Simulation summary

[r2SCAN+U] ZnNi₃B₄O₁₀ (space group P1, #1): largest atomic moment = 1.72 μB, magnetisation = 0.00 T, lead of parallel spins over the best other order = -3 meV per magnetic atom
[HSE] orthorhombic LiMgN: computed least direct gap = 3.48 eV [experimental value: LiMgN (alloy, Fm-3m): band gap 3.3 eV]
[AFQMC on cohesion (with the RPA's size correction)] Ca₂MgO₃ (space group P3̄m1, #164): cohesive energy by AFQMC = 5.31 eV per atom, share of the cohesive energy that comes from correlation = 33 %
[r2SCAN with spin-orbit coupling in second variation] Fe₂ReAl (space group Fm3̄m, #225): orbital moment of the most magnetic atom in r2SCAN = 0.096 μB
[r²SCAN] YMnSi (space group P4/nmm, #129): energy of formation = -0.67 eV per atom
[r²SCAN] CaGa₆ (space group P4/mmm, #123): energy of formation = -0.29 eV per atom
[r²SCAN] Y₃Ag (space group Pnma, #62), (031) surface plane: work function = 3.44 eV
[r2SCAN+rVV10] In₂Te₃ (space group Imm2, #44): energy of formation = -0.41 eV per atom [experimental value: In2Te3 (F-43m): formation enthalpy -47 kcal/mol (298 K)]
[derived from diffusion Monte Carlo on cohesion (with LDA's fixed nodes) and from the RPA on formation and cohesion (on r2SCAN's orbitals)] ordered Sr₀.₅Ca₀.₅F₂ (space group I4₁/amd, #141): shortfall of the RPA's cohesive energy = 0.20 eV per atom
[r2SCAN+rVV10] LiVP₂Se₆ (space group C2, #5) (remark: the magnetic order is undecided): largest atomic moment = 1.80 μB, magnetisation = 0.10 T, lead of parallel spins over the best other order = 0.0 meV per magnetic atom
[r2SCAN+U+rVV10] BaSr₂Y₂Cu₂PtO₁₀ (space group Cm, #8): energy of formation = -2.51 eV per atom
[r2SCAN+rVV10] CsLiSO₃·2H₂O (space group Cm, #8), (111) surface plane (remark: may be polar): surface energy = 0.40 J/m²
[r²SCAN] B-Ta2O5 (space group C2/c), (11-1) surface: surface energy = 1.13 J/m²
[r²SCAN] BeTe (space group F4̄3m, #216), (110) surface plane: ionization potential = 5.49 eV
[r2SCAN+U] Li₂Mn(CO₃)(PO₄) (space group P1̄, #2): energy of formation = -2.22 eV per atom
[r2SCAN+rVV10] MgAl₂S₄ (space group R3̄m, #166): density = 2.39 g/cm³, energy above competing phases = 38 meV/atom, cohesive energy = 4.46 eV/atom
[r²SCAN] Sr₃SbBO₃ (space group P6₃/mmc, #194): energy of formation = -2.59 eV per atom
[r²SCAN] Nb₄CoSi (space group P4/mcc, #124): energy of formation = -0.35 eV per atom
[r2SCAN+rVV10] AgBiSBr₂ (space group Cmcm, #63): volume = 25.8 Å³ per atom
[r2SCAN+rVV10] In₃AsP₂ (space group Cc, #9): volume = 26.3 Å³ per atom
[r²SCAN] OsSbTe (space group P2₁/c, #14): density = 10.82 g/cm³, energy above competing phases = -2 meV/atom, cohesive energy = 4.44 eV/atom [experimental value: density 10.96 g/cm³ (arsenopyrite type, 298 K, X-ray density)]
[HSE] CdZnGe₂As₄ (space group I4̄, #82): net moment = 0.00 μB per atom
[r2SCAN+rVV10] Ba₂HOI (space group P3m1, #156): volume = 28.1 Å³ per atom
[HSE] LiPF₆ (space group R3̄, #148): computed band gap = 10.93 eV